First-principles data

GGA-PBEsol predicts that SnMnF6 [P-1] (remark: not the ground state) has a magnetic moment of 0.6 Bohr magnetons per atom.
vdW-DF3-opt1 gives BiGa2Sr [P4/mmm] a DOS within ~0.2 eV of EF of 0.505 states/eV per atom.
vdW-DF-cx gives yttrium(III) selenide [C2/m] a harmonic average of the effective mass of holes over crystal directions of 0.502 m_e.
r²SCAN gives InPt6Ge [I-42m] a DOS within ~0.2 eV of EF of 0.487 states/eV per atom.
SCAN+rVV10 gives ZrAgAl2 [P4/mmm] (on the lattice of ZrCuAl2) a calculated VBM–CBM gap of 0.0 eV.
r²SCAN predicts that Sn2AuPd2 [P-3m1] has a lowest zone-center optical phonon frequency (negative if imaginary) of 64.88 cm^-1.
HSE gives Sc2HfCu [P4/mmm] (-1% uniaxial strain along [001]) a calculated VBM–CBM gap of 0.0 eV.
HSE predicts that ScAgSe2 [I-42d] has a me* of 0.93 m_e.
HISS gives B2 RuV [Pm-3m] (+4.5% uniaxial strain along [111], other dimensions held) a DOS within ~0.2 eV of EF of 0.896 states/eV per atom, a ⟨vF⟩ of 4.934 10⁵ m/s, a strain-induced change in total energy of 6.943 meV/atom and a stress along the uniaxial loading direction (positive for tension) of 8.821 GPa.
GGA-PBEsol gives magnesium orthosilicate [P-3m1] a low-frequency dielectric constant of 8. Measurements on Mg2SiO4 (forsterite, orthorhombic, Pnma) find a static permittivity of 6.2.
DFT-LDA predicts that cadmium telluride [P4_2/mnm] has an average volume per atom of 34 Å³ per atom. In experiments on CdTe (F-43m), the volume is 34.01 Å³/atom (diffraction).
DFT-LDA gives PtCoSi4 [P4/mmm] (remark: doubtful: the cell and its end members may not have kept one structure) a ΔE_mix vs. Fm-3m CoSi2 and Fm-3m PtSi2 of -11.04 meV/atom.